CoAuGeSi (Pmn21)
functional: DFT (PBEsol)
atomic volume: 14.6 Å^3/atom

BiTaSe4 (Cm)
functional: PBE+D3(BJ)
atomic volume: 25.1 Å^3/atom

rock-salt YbS (Fm-3m)
functional: DFT (PBE)
atomic volume: 21.7 Å^3/atom
measured: volume = 22.87 Å³/atom (diffraction)

GdAgS2 (gadolinium silver sulfide) (R3m, no. 160)
functional: DFT (PBE)
atomic volume: 27.0 Å^3/atom
measured: GdAgS2 (P21): volume = 22.65 Å³/atom (diffraction)

FeCoN (iron cobalt nitride) (Pmn21, no. 31)
functional: PET-OMat-S (machine-learned potential)
atomic volume: 9.1 Å^3/atom

ordered Li2ZnSi0.5Ge0.5O4 (Pm, no. 6)
functional: rigid-ion Morse (force field)
atomic volume: 10.6 Å^3/atom

rock salt tin(II) telluride (Fm-3m, no. 225)
functional: DFT-LDA
atomic volume: 30.5 Å^3/atom
measured: volume = 31.55 Å³/atom (diffraction)

anatase (titania)
functional: DFT (PBEsol)
atomic volume: 11.3 Å^3/atom
measured: volume = 12.01 Å³/atom (diffraction)

LiAgSnSb2 (lithium silver tin antimonide) (P-4m2, no. 115)
functional: PET-OMat-S (machine-learned potential)
atomic volume: 28.4 Å^3/atom

ordered Al0.75Ga0.25N (P-43m, no. 215)
functional: r2SCAN meta-GGA
atomic volume: 10.7 Å^3/atom

SrAuSi3 (strontium gold silicide) (I4mm, no. 107)
functional: DFT (PBEsol)
atomic volume: 19.0 Å^3/atom

MoNbSSe3 (P3m1, no. 156)
functional: DFT-LDA
atomic volume: 19.5 Å^3/atom

hafnia (P42/nmc, no. 137)
functional: DFT (PBEsol)
atomic volume: 10.8 Å^3/atom
measured: HfO2 (P21/c): volume = 11.53 Å³/atom (diffraction)

wurtzite germanium carbide
functional: DFT-LDA
atomic volume: 11.7 Å^3/atom

orthorhombic magnesium silicon nitride
functional: DFT (PBEsol)
atomic volume: 10.7 Å^3/atom

AsCa4SbSe (P3m1, no. 156)
functional: DFT (PBEsol)
atomic volume: 32.1 Å^3/atom

gold
functional: DFT (PBEsol)
atomic volume: 17.0 Å^3/atom
measured: volume = 16.88 Å³/atom (293 K, diffraction)

ordered SrTi0.5Zr0.5O3 (P4/mmm, no. 123)
functional: MACE-MPA-0 (machine-learned potential)
atomic volume: 13.5 Å^3/atom

ordered Mo0.5W0.5O2Cl2 (Pm, no. 6)
functional: rev-vdW-DF2
atomic volume: 23.8 Å^3/atom

Br2NbSe2 (C2/m, no. 12)
functional: PBE+D3(BJ)
atomic volume: 25.1 Å^3/atom
measured: volume = 25.58 Å³/atom (293 K, diffraction)

Au-Ag-Pd-In compound Au2AgPd5In2 (Pm, no. 6)
functional: DFT (PBEsol)
atomic volume: 16.5 Å^3/atom

TaVO5 (tantalum vanadium oxide) (P2/m, no. 10)
functional: r²SCAN+D3(BJ)
remark: doubtful: it relaxed to a cell whose proportions differ from the given one's by over 8%
atomic volume: 14.6 Å^3/atom
measured: TaVO5 (Pnma): volume = 16.19 Å³/atom (diffraction)

MgCdSn2O6 (Cm)
functional: MACE-MPA-0 (machine-learned potential)
atomic volume: 13.5 Å^3/atom

InSc2N3 (indium scandium nitride) (P-3m1, no. 164)
functional: DFT (PBE)
atomic volume: 12.0 Å^3/atom